| Formula | Symmetry | System | Method | Remark | Result | measured |
|---|---|---|---|---|---|---|
| Pb3CGe2 | Cm | - | vdW-DF-cx | - | density of states within about 0.4 eV of the Fermi level 0.295 states/eV per atom | - |
| β′-CuZn | - | - | DFT (PBEsol) | - | density of states within about 0.2 eV of the Fermi level 0.254 states/eV per atom; mean Fermi velocity 12.74 10⁵ m/s | - |
| MgCdZnO3 | Cm | -3% biaxial strain in the (001) plane | SevenNet-l3i5 (machine-learned potential) | - | volume 13.4 Å³ per atom | - |
| TaTiCN | R3m | - | DFT (PBEsol) | - | volume 10.2 Å³ per atom | - |
| In4PAs2Sb | R3m | +2% biaxial strain in the (0001) plane | DFT (PBEsol) | - | lattice constant a 4.431 Å; lattice constant c 42.15 Å; density 5.296 g/cm³; mean distance to the nearest neighbour 2.640 Å; shortest distance from In to its first shell of neighbours 2.559 Å; longest distance from In to its first shell of neighbours 2.820 Å | - |
| Mg2CoO3F | Pnma | - | DFT (r2SCAN) | - | calculated gap between filled and empty bands at the mesh's k-points, which can be wider than the band gap (0 if under 0.1 eV) 1.21 eV | - |
| PbHg5Se6 | P3m1 | - | MACE-MPA-0 (machine-learned potential) | - | formation energy -0.24 eV per atom | - |
| Pb2ZrHfSe6 | Cm | - | r2SCANh | - | calculated smallest direct gap 2.214 eV | - |
| ScAlP2 | P3m1 | at 2 GPa | DFT (r2SCAN) | - | volume 22.7 Å³ per atom | - |
| Mg3ZnO4 | R-3m | -1% biaxial strain in the (0001) plane | DFT (PBE) | - | mean electron effective mass 0.34 electron masses | - |
| PbMg2SeTe2 | Imm2 | +2% uniaxial strain along [010], other dimensions held | BLYP+D3 | - | calculated smallest direct gap 1.875 eV | - |
| EuHgO2 | P6322 | - | PBE+U | - | net magnetic moment 1.75 μB per atom | - |
| CoPtGeSi | P21 | - | DFT (r2SCAN) | doubtful: it includes the strain energy of another functional's geometry | formation energy -0.21 eV per atom | - |
| Ga5AlSb6 | C222 | -1.5% biaxial strain in the (001) plane | DFT (PBE) | - | lattice constant a 6.126 Å; lattice constant b 18.37 Å; lattice constant c 6.299 Å; density 5.181 g/cm³; mean distance to the nearest neighbour 2.676 Å; shortest distance from Al to its first shell of neighbours 2.682 Å | - |
| Cs2LiVO4 | Cmc21 | +1% biaxial strain in the (001) plane | DFT (PBEsol) | - | calculated smallest direct gap 4.039 eV | - |
| Ni2InSb | P21 | at 8 GPa | DFT (LDA) | - | density of states within about 0.2 eV of the Fermi level 0.416 states/eV per atom | - |
| cadmium(II) iodide | - | free-standing 2D crystal | DFT (PBEsol) | - | electron affinity 3.83 eV | - |
| Ba2CuTlO5 | P4/mmm | - | DFT (PBE) | - | volume 16.0 Å³ per atom | volume 15.71 Å³/atom (diffraction) |
| ordered InP0.5As0.5 | P-4m2 | at 4 GPa | DFT (PBE) | - | lowest optical phonon at the zone centre (negative if imaginary) 52.51 cm⁻¹ | - |
| Sr4MoFe3O12 | P4/mmm | -1.5% uniaxial strain along [100] | DFT (PBEsol) | - | lattice constant c 7.757 Å; density 5.885 g/cm³; mean distance to the nearest neighbour 2.058 Å; shortest distance from Mo to its first shell of neighbours 1.904 Å; longest distance from Mo to its first shell of neighbours 1.914 Å; mean transverse strain 0.438 % | - |
| Ga2AlN3 | P3m1 | +1% biaxial strain in the (11-20) plane | DFT (PBEsol) | - | strain normal to the (11-20) plane -0.599 % | - |
| Pd2AuAgZn2 | P-6m2 | on the lattice of Li2AuAgZn2 | DFT (PBE) | - | mean distance to the nearest neighbour 2.651 Å; mean distance from the Pd site to its 14 nearest neighbours 2.919 Å | - |
| Mg2CdZnO4 | Pm | +1.12% shear strain between [001] and [010] | DFT (r2SCAN) | - | mean distance to the nearest neighbour 1.993 Å; shortest distance from Zn to its first shell of neighbours 1.941 Å; longest distance from Zn to its first shell of neighbours 1.993 Å | - |
| TiSeTe | P-3m1 | +2% biaxial strain in the (0001) plane, other dimensions held | PBE+D3(BJ) | - | energy relative to the unstrained cell 5.758 meV/atom; mean in-plane stress, positive in tension 2.372 GPa | - |